First-principles data

## W$_3$Nb$_5$ (space group P4/mmm)
r2SCAN results
shear elastic modulus: 54 GPa
elastic modulus: 150 GPa

## NdMg4Ga2 (space group Cmmm), (041) surface
r2SCAN results
work function φ: 3.64 eV

## BaGaBO$_3$F$_2$ (space group P6$_3$/m)
r2SCAN results
volume: 12.4 Å3/atom
experimental value: volume = 12.54 Å³/atom (diffraction)

## AgHg2AlSe4 (space group I-42m)
r2SCAN+rVV10 results
volume: 26.6 Å3/atom

## Ti4GeN2 (space group Cmcm)
linear response in r2SCAN results
λ: 0.33

## Al$_2$CaO$_4$ (space group Fd-3m)
r2SCAN results
E$_{form}$: -3.19 eV/atom
experimental value: Al2CaO4 (orthorhombic): formation enthalpy = -2326 kJ/mol

## TiTl$_2$O$_3$ (space group Pnma)
r2SCAN+U, from the elastic constants results
polycrystalline longitudinal sound velocity: 2.50 km s⁻¹
polycrystalline transverse sound velocity: 1.44 km s⁻¹
elastic Debye temperature: 176 K

## (1 -1 0)-oriented ordered GeTe$_{0.25}$S$_{0.75}$ surface (space group P-1)
r2SCAN+rVV10 results
E$_{surf}$: 0.31 J/m²

## FeSO$_4$F (space group C2/c)
Boltzmann equation in r2SCAN+U results
coherence fraction κ$_C$/κ$_L$ at 300 K (r2SCAN+U, BTE): 9.99 %
mean relative phonon linewidth at 300 K (BTE, r2SCAN+U): 3.00 %

## Al$_6$Ni$_5$ (space group P-3m1)
r2SCAN results
net magnetic moment μ: 0.00 Bohr magnetons per atom

## ordered Mg$_{0.25}$Zn$_{0.75}$O (space group Cm)
HSE06 with spin-orbit coupling where it matters, over all directions results
CBM effective mass: 0.29 m0

## (1 1 1)-oriented MoWB surface (space group Fmmm)
PBEsol results
work function φ: 4.30 eV